NaCa23Sn4O32 (space group Cmmm, No. 65) was studied in r2SCANh (remark: the magnetic order is undecided), where its largest atomic moment equals 0.16 μB and its magnetisation equals 0.01 T. La4WSi5O18 (space group P1, No. 1) was studied in r²SCAN, where its largest atomic moment equals 0.72 μB and its magnetisation equals 0.06 T. double perovskite La2CoPtO6 was studied in r2SCAN+U, where its largest atomic moment equals 2.56 μB, its magnetisation equals 0.00 T and its lead of parallel spins over the best other order equals -3 meV per magnetic atom. In the lab, it shows an ordered moment of 2.8 μB (monoclinic double perovskite, for Co, 12 K, neutron powder diffraction). Cu12OsO4(PO4)3 (space group Cm, No. 8) was studied in r2SCANh, where its largest atomic moment equals 0.38 μB, its magnetisation equals 0.00 T and its lead of parallel spins over the best other order equals -3 meV per magnetic atom. Within r2SCAN+U, BaCrReO6 (space group P312) is found to have a largest atomic moment of 2.38 μB, a magnetisation of 0.00 T and a lead of parallel spins over the best other order of -4 meV per magnetic atom. Within r2SCAN+U, ZrV3O9 (space group Cc) is found to have a largest atomic moment of 0.70 μB, a magnetisation of 0.00 T and a lead of parallel spins over the best other order of -1 meV per magnetic atom. Within r²SCAN, TiFe5 (space group F-43m) is found to have a largest atomic moment of 3.17 μB, a magnetisation of 1.77 T, a size of the spin polarisation at Fermi level of 44 % and a lead of parallel spins over the best other order of 242 meV per magnetic atom. Within r2SCAN+rVV10, Ag16AuIn15Te24Se8 (space group P1) (remark: the magnetic order is undecided) is found to have a largest atomic moment of 0.12 μB, a magnetisation of 0.01 T and a size of the spin polarisation at Fermi level of 4 %. Within r2SCAN+rVV10, BaCrF5 (space group P212121) is found to have a largest atomic moment of 2.35 μB, a magnetisation of 0.00 T and a lead of parallel spins over the best other order of -2 meV per magnetic atom. Na(O2)2 (space group P2/m) was studied in HSE06, where its largest atomic moment equals 0.55 μB, its magnetisation equals 0.00 T and its lead of parallel spins over the best other order equals -10 meV per magnetic atom. Within r²SCAN, spinel manganese thiochromite (space group Fd-3m, No. 227) is found to have a largest atomic moment of 4.14 μB, a magnetisation of 0.54 T and a lead of parallel spins over the best other order of -5 meV per magnetic atom. In the lab, it shows an ordered moment of 4.7 μB (for Mn, at 4.2 K, by neutron diffraction) and a saturation moment per atom of 0.1857 μB (powder, 4.2 K, magnetisation). Ag8Cd4FeSn3Se12S4 (space group Cm, No. 8) was studied in r2SCANh, where its largest atomic moment equals 3.63 μB and its magnetisation equals 0.06 T. Ni2VTe3 (space group P2_1/m, No. 11) was studied in r²SCAN, where its largest atomic moment equals 1.32 μB, its magnetisation equals 0.00 T and its size of the spin polarisation at Fermi level equals 0.00 %. NpSi2 (space group I41/amd) was studied in r²SCAN, where its largest atomic moment equals 3.60 μB, its magnetisation equals 0.00 T, its size of the spin polarisation at Fermi level equals 0.00 % and its lead of parallel spins over the best other order equals -93 meV per magnetic atom. Within r2SCAN+rVV10, Hg7In32WSe24 (space group P1, No. 1) (remark: the magnetic order is undecided) is found to have a largest atomic moment of 0.35 μB, a magnetisation of 0.00 T, a size of the spin polarisation at Fermi level of 0.00 % and a lead of parallel spins over the best other order of -3 meV per magnetic atom. TiCrC2 (space group R-3m, No. 166) was studied in r2SCAN+rVV10 (remark: the magnetic order is undecided), where its largest atomic moment equals 1.67 μB, its magnetisation equals 0.00 T, its size of the spin polarisation at Fermi level equals 0.00 % and its lead of parallel spins over the best other order equals -3 meV per magnetic atom. Within r2SCAN+U, CsNiFeF6 (space group Imma, No. 74) is found to have a largest atomic moment of 4.07 μB, a magnetisation of 0.25 T and a lead of parallel spins over the best other order of -43 meV per magnetic atom. Within r²SCAN, Mg32WPt16Sn15 (space group Fmm2) is found to have a largest atomic moment of 1.27 μB and a magnetisation of 0.03 T. UAu4 (space group I4/m) was studied in r²SCAN, where its largest atomic moment equals 2.43 μB, its magnetisation equals 0.00 T, its size of the spin polarisation at Fermi level equals 0.00 % and its lead of parallel spins over the best other order equals -59 meV per magnetic atom. Within r²SCAN, NaBa3Ir2O9 (space group P63/mmc) (remark: the magnetic order is undecided) is found to have a largest atomic moment of 0.94 μB and a magnetisation of 0.00 T. Ti6N5 (space group C2/m, No. 12) was studied in r²SCAN (remark: the magnetic order is undecided), where its largest atomic moment equals 0.09 μB, its magnetisation equals 0.03 T, its size of the spin polarisation at Fermi level equals 0.00 % and its lead of parallel spins over the best other order equals 2 meV per magnetic atom. ThFeCo4Si3 (space group P4/mmm, No. 123) was studied in r²SCAN, where its largest atomic moment equals 2.89 μB, its magnetisation equals 0.00 T, its size of the spin polarisation at Fermi level equals 0.00 % and its lead of parallel spins over the best other order equals -11 meV per magnetic atom. Within r²SCAN, Li2MnSiS4 (space group I-4, No. 82) is found to have a largest atomic moment of 4.19 μB, a magnetisation of 0.00 T and a lead of parallel spins over the best other order of -6 meV per magnetic atom. Within r²SCAN, DyY2Ni (space group Pnma, No. 62) (remark: 4f moments left out) is found to have a largest atomic moment of 0.07 μB, a magnetisation of 0.07 T, a size of the spin polarisation at Fermi level of 6 % and a lead of parallel spins over the best other order of 5 meV per magnetic atom.